Computed values

Q: What does DFT-r2SCAN give for NaSrHfNbO6 (F-43m) ((001)-plane biaxial strain: +3%)?
A: The energy relative to the unstrained cell is 29.00 meV/atom and the mean in-plane stress, positive in tension is 11.32 GPa.

Q: What does DFT-r2SCAN give for VNi5Cu2 (I4/mmm) (+2.4% biaxial strain in the (001) plane)?
A: The volume is 11 Å³/atom.

Q: What does DFT-PBEsol give for La2NSeF (C2/m)?
A: The formation energy is -2.5 eV/atom.

Task: estimate the MACE-MPA-0 (machine-learned potential) result for LaCN2Cl (P21/m) ((001)-plane biaxial strain: -1.2%).
Answer: volume 16 Å³/atom
Experiment gives unstrained LaCN2Cl (P21/m) a volume of 15.92 Å³/atom (diffraction).

Q: What does DFT-PBEsol give for HfCrNi6 (Pmm2)?
A: The density is 10.46 g/cm³, the mean distance to the nearest neighbour is 2.428 Å, the lattice constant a is 4.086 Å, the lattice constant b is 5.100 Å, the lattice constant c is 4.438 Å and the mean distance from the Hf site to its 12 nearest neighbours is 2.590 Å.

Q: What does DFT-PBEsol give for BaVMnP2 (I-4m2) (-0.75% biaxial strain in the (001) plane) (remark: doubtful)?
A: The density of states within about 0.2 eV of the Fermi level is 0.597 states/eV per atom, the spin polarisation near the Fermi level is -28.89 %, the largest spin moment on one atom is 1.920 μB, the energy relative to the unstrained cell is 0.645 meV/atom and the mean in-plane stress, positive in tension is -0.625 GPa.

Q: What does MACE-MPA-0 (machine-learned potential) give for Th2ZrO6 (P-3m1)?
A: The elastic constant C44 is 120.6 GPa, the Poisson's ratio (Hill average) is 0.315, the longitudinal speed of sound in a polycrystal is 6.074 km/s, the transverse speed of sound in a polycrystal is 3.159 km/s and the elastic Debye temperature is 440.1 K.

Task: estimate the DFT-r2SCAN result for Sc6Ni2Ru3 (Immm).
Answer: elastic Debye temperature 357.5 K

Q: What does PBEsol+DMFT give for Mn2Pt3Pd3 (P1)?
A: The calculated band gap is 0.0 eV.

Q: What does DFT-r2SCAN give for HfH2S2 (C2/m)?
A: The calculated band gap is 1.6 eV.

Task: estimate the SCAN result for C4H4FN3O (P21/c) (under an applied pressure of 2 GPa).
Answer: hole mass (harmonic mean over directions) 2.737 m_e

Task: estimate the DFT-r2SCAN result for Na2PbMnP2O8 (P-3m1).
Answer: formation energy -2.3 eV/atom

Q: What does SCAN give for D03 Cu3Al?
A: The density of states within about 0.2 eV of the Fermi level is 0.255 states/eV per atom and the mean Fermi velocity is 12.24 10⁵ m/s.

Task: estimate the DFT-PBEsol result for BaYCuTe2Se (Cmc21).
Answer: formation energy -1.4 eV/atom

Q: What does HSE12 give for Ca2CrO3Cl (P4/nmm)?
A: The electron effective mass is 1.89 m_e.

Q: What does DFT-r2SCAN give for TiNiCu4Al2 (Pmmm) ((010)-plane biaxial strain: -1%)?
A: The calculated band gap is 0.0 eV.

Q: What does DFT-HSE06 give for AgCdAlTe3 (Cm) (-0.8% biaxial strain in the (001) plane)?
A: The calculated smallest direct gap is 1.310 eV, the energy relative to the unstrained cell is 0.775 meV/atom and the mean in-plane stress, positive in tension is -0.475 GPa.

Task: estimate the DFT (LDA) result for Y2RePt3Si4 (P-4m2) ((001) biaxial strain, ε∥ = +4.5%, ε⊥ = 0).
Answer: density of states within about 0.2 eV of the Fermi level 0.394 states/eV per atom

Task: estimate the PET-OMat-S (machine-learned potential) result for Sr2MnO3 (C2/c) ((001)-plane biaxial strain: +1%) (remark: not the ground state).
Answer: volume 17 Å³/atom

Q: What does DFT-HSE06 give for B6NP4As (P3m1) (under an applied pressure of 2.5 GPa)?
A: The lattice constant a is 3.114 Å, the lattice constant c is 15.45 Å, the density is 3.554 g/cm³, the mean distance to the nearest neighbour is 1.865 Å, the shortest distance from N to its first shell of neighbours is 1.593 Å and the longest distance from N to its first shell of neighbours is 1.593 Å.

Q: What does HSE06+D3 give for C6H12N2O4 (P-1)?
A: The calculated smallest direct gap is 4.933 eV and the median energy of the optical transitions is 13.89 eV.

Q: What does rVV10 give for C16H12N8Se2 (P-1) (remark: doubtful)?
A: The hole mass (harmonic mean over directions) is 3.141 m_e.

Task: estimate the PET-MAD-S 1.6 (machine-learned potential) result for Al10N8AsP (C222).
Answer: elastic Debye temperature 735.1 K

Q: What does BLYP give for hcp Pd (P63/mmc)?
A: The lowest optical phonon at the zone centre (negative if imaginary) is 48.00 cm⁻¹.

Task: estimate the rev-vdW-DF2 result for TaNbS4 (Cm).
Answer: density of states within about 0.4 eV of the Fermi level 0.672 states/eV per atom and energy relative to the Pm order 0.738 meV/atom

Q: What does vdW-DF3-opt2 give for NiTaNb2W4 (C2/m) ((001)-plane biaxial strain: -3%)?
A: The density of states within about 0.2 eV of the Fermi level is 0.769 states/eV per atom.

Task: estimate the MGGAC result for Zn3N2 (Fmmm) (-2.4% strain applied along the [001] axis).
Answer: calculated band gap 0.0 eV
In the lab, Zn3N2 (cubic anti-bixbyite, Ia-3) shows an optical gap of 1.32 eV (film, optical transmittance and reflectance).

Q: What does DFT-r2SCAN give for PtPd2NiGe4 (Pm) (+3% strain applied along the [001] axis)?
A: The longest distance from Ge to its first shell of neighbours is 2.866 Å and the mean transverse strain is -0.978 %.

Task: estimate the DFT-HSE06 result for CdSnTe2 (P4/mmm).
Answer: density of states within about 0.2 eV of the Fermi level 0.154 states/eV per atom and mean Fermi velocity 8.010 10⁵ m/s

Q: What does LDA (VWN) give for MnRhPdGa (F-43m)?
A: The calculated band gap is 0.0 eV.

Q: What does DFT-PBEsol give for La2Au3Sn6 (I4mm) (keeping the La2Cu3Sn6 lattice)?
A: The density of states within about 0.4 eV of the Fermi level is 0.378 states/eV per atom.

Task: estimate the DFT-r2SCAN result for Ca3Zn2CdS3Se3 (Cm).
Answer: volume 26 Å³/atom